Computed values

According to HSE, orthorhombic CaMgTi4O8 [Amm2] has a cell volume per atom of 10.2 A^3/atom.

According to GGA-PBEsol, rhombohedral LiGdS2 [R-3m] has a maximum local spin moment of 6.774 μB.

At the GGA-PBEsol level, monoclinic ScMo5 [C2/m] shows an electronic density of states near the Fermi level (within about 0.2 eV) of 0.677 states/eV per atom.

According to AM05, cubic Mn3Si [Fm-3m] (remark: doubtful) has a calculated band gap of 0.00 eV. When Mn3Si (Fm-3m) is measured, the band gap is 0 eV (metallic, no gap).

At the r2SCAN+SOC level, neutral scandium on the gallium site (Sc_Ga) (next to 2 Co, 7 Ga and 2 Sc) in tetragonal Sc2CoNiGa10 [P4/mmm] (28-atom simulation cell, with respect to the elemental phases) shows an E_f of -0.03 eV.

According to r2SCAN+D3(BJ), a bismuth substitutional on tungsten (Bi_W) (5-fold site) in triclinic La2W2O9 [P-1] (1/4 substitution) has a substitution energy E_sub of 8.00 eV.

At the HSE level, the (110) orthorhombic Cu2HgGeSe2Te2 surface [Fmm2] (t_film = 6.0 Å) shows an electron affinity of 4.43 eV.

According to HSEsol, NiWO4 [P2/c] (remark: not the ground state) has a calculated width of the largest electronic gap close to E_F of 3.345 eV, a calculated energy gap between occupied and unoccupied states of 3.345 eV and a maximum local spin moment of 1.739 μB. Experimentally, it has an optical gap of 3.0 eV (from a Tauc plot that assumes an indirect gap, at room temperature, by optical absorption, on a platelet of compacted powder) and an ordered moment of 2.25 μB (single crystal, for Ni, single-crystal neutron diffraction).